Within DFT (PBEsol), manganese ruthenium silicide (MnRuSi2) (space group P2_1) is found to have a formation energy per atom of -0.61 eV atom⁻¹.
Within r2SCAN meta-GGA, intermetallic Mn3Ga4 (space group Immm) is found to have a net magnetic moment μ of 1.45 μB per atom.
Within PET-OMAD-S (machine-learned potential), copper aluminum telluride (Cu3AlTe4) (space group I-42m) is found to have a softest optical mode frequency at q = 0 (negative if unstable) of 52.86 cm⁻¹.
intermetallic CsKBi3 (space group Fmmm) was studied in PET-MAD-S 1.6 (machine-learned potential) (remark: doubtful: it relaxed to a cell whose proportions differ from the given one's by over 8%), where its cell volume per atom equals 48.2 Å^3/atom.
Hf3Sc2In3 (space group Immm) was studied in DFT (PBEsol), where its formation energy per atom equals -0.24 eV atom⁻¹.
Within r2SCAN meta-GGA, rubidium sodium lithium phosphide (RbNa2Li3P2) (space group R-3m) is found to have a polycrystalline shear modulus in the Voigt-Reuss-Hill approximation of 13.48 GPa, a Hill Young's modulus EH of 33.74 GPa, an elastic constant C11 of 32.27 GPa, an elastic constant C12 of 15.23 GPa and an elastic constant C13 of 15.15 GPa.
Within DFT (PBEsol), intermetallic CaInSn (space group P6_3/mmc) (at 0.5 GPa) (remark: doubtful) is found to have an average DOS within approximately ±0.2 eV of the Fermi level of 0.342 states/eV per atom.
Within GLLB-SC, urea (CH4N2O) (space group P-42_1m) is found to have a hole conductivity effective mass (directional harmonic mean) of 4.537 m0.
Within rVV10, SnGe2S4Te2 (space group Cm) (on the lattice of Ti2SnS4Te2) is found to have an average DOS within approximately ±0.2 eV of the Fermi level of 0.334 states/eV per atom.
Within PET-OMat-S (machine-learned potential), barium silver phosphide (BaAg2P2) (space group I4/mmm) is found to have a formation energy per atom of -0.46 eV atom⁻¹.
Within MACE-MPA-0+D3(BJ) (machine-learned potential), C6NH6Br3 (space group P2_1/m) (-2% biaxial strain in the (001) plane) is found to have a cell volume per atom of 14.0 Å^3/atom. Measurements on unstrained C6NH6Br3 (P21/m) find a volume of 14.00 Å³/atom (133 K, diffraction).
Within HSE06 hybrid DFT, ZnRh7 (space group Fm-3m) (remark: without LO-TO splitting) is found to have a highest-frequency Γ mode without LO–TO splitting of 258 cm⁻¹.
Within MACE-MPA-0 (machine-learned potential), rocksaline WMgN2 is found to have a cell volume per atom of 10.0 Å^3/atom.
Ti3Si4Ge2 (space group C2) was studied in PET-OMAD-S (machine-learned potential) (remark: without LO-TO splitting), where its highest-frequency Γ mode without LO–TO splitting equals 368 cm⁻¹.
cesium neptunium chloride (Cs2NpCl6) (space group Fm-3m) was studied in DFT (PBEsol), where its formation energy per atom equals -1.89 eV atom⁻¹. Experimentally, Cs2NpCl6 (P-3m1) has a formation enthalpy of -1960 kJ/mol (298 K, solution calorimetry in hydrochloric acid).
Ti3O (space group R32) (at 4 GPa) was studied in DFT (PBEsol), where its cell volume per atom equals 12.9 Å^3/atom. Experimentally, Ti3O (P-31c) at ambient pressure has a volume of 13.72 Å³/atom (diffraction).
Within r2SCAN meta-GGA, intermetallic MnFe5Ni6 (space group Cmmm) is found to have a calculated band gap of 0.00 eV.
Fe3PdNi12 (space group P4/mmm) was studied in optB88-vdW, where its calculated band gap equals 0.00 eV.
Within PET-OMAD-S (machine-learned potential), LiNbIrGa (space group F-43m) is found to have a softest optical mode frequency at q = 0 (negative if unstable) of 170.4 cm⁻¹.
intermetallic Co3Pd2Fe3 (space group P3m1) (on the lattice of Co3Pd2Ge3) was studied in DFT-LDA, where its average DOS within approximately ±0.2 eV of the Fermi level equals 1.117 states/eV per atom, its spin polarisation near the Fermi level equals -50.58 %, its highest spin moment of any atom equals 2.742 μ_B, its MCA energy (positive for easy-axis anisotropy) equals -0.184 meV atom⁻¹, its magnetocrystalline anisotropy energy density (positive for an easy axis) equals -2.297 MJ/m³ and its element-resolved orbital moment for the most magnetic element equals 0.070 μ_B.
Within PET-OMat-S (machine-learned potential), magnesium zinc telluride (MgZn6Te7) (space group R3m) is found to have a polycrystalline shear modulus in the Voigt-Reuss-Hill approximation of 17.46 GPa, a Hill Young's modulus EH of 45.62 GPa, an elastic constant C11 of 66.46 GPa, an elastic constant C12 of 27.29 GPa, an elastic constant C13 of 22.67 GPa and an elastic constant C33 of 75.56 GPa.
C16H20S2 (space group P-1) was studied in r2SCAN+rVV10, where its calculated minimum direct energy gap equals 2.675 eV.
Within rVV10, intermetallic NbRh2Fe (space group P4/mmm) (remark: without LO-TO splitting) is found to have a highest-frequency Γ mode without LO–TO splitting of 216 cm⁻¹.
Within r2SCAN meta-GGA, mercury zinc sulfide (Hg2Zn5S7) (space group I-4m2) (-3% biaxial strain in the (001) plane) is found to have a conduction-band effective mass of 0.19 m0.
Within rVV10, C4H6 (space group C2/m) (-2.25% biaxial strain in the (001) plane) (remark: doubtful) is found to have a hole conductivity effective mass (directional harmonic mean) of 1.215 m0.
Within DFT (PBEsol), V4N3 (space group I4/mmm) is found to have an average DOS within approximately ±0.2 eV of the Fermi level of 0.661 states/eV per atom.
Within MACE-MPA-0 (machine-learned potential), barium palladium nickel antimonide (Ba2PdNiSb2) (space group P-6m2) is found to have a polycrystalline shear modulus in the Voigt-Reuss-Hill approximation of 21.00 GPa, a Hill Young's modulus EH of 55.10 GPa, an elastic constant C11 of 95.41 GPa, an elastic constant C12 of 58.44 GPa, an elastic constant C13 of 25.55 GPa and an elastic constant C33 of 58.70 GPa.
intermetallic Mo6Ru7 (space group R-3m) was studied in DFT (PBEsol), where its formation energy per atom equals 0.15 eV atom⁻¹.
Within vdW-DF-cx, stannite SnCdCu2S4 (space group I-42m) (+0.5% uniaxial strain along [100]) is found to have a calculated band gap of 0.00 eV. In the lab, unstrained SnCdCu2S4 (tetragonal, I-42m) shows a band gap of 1.38 eV.
C5H13O3P (space group P2_1/c) was studied in rVV10, where its conduction-band effective mass equals 0.64 m0.
W2SSe3 (space group Pmm2) was studied in rVV10, where its cell volume per atom equals 20.7 Å^3/atom.
Bi4Te3 (space group R-3m) was studied in r2SCAN+D4 (remark: doubtful: it includes the strain energy of another functional's geometry), where its formation energy per atom equals -0.20 eV atom⁻¹.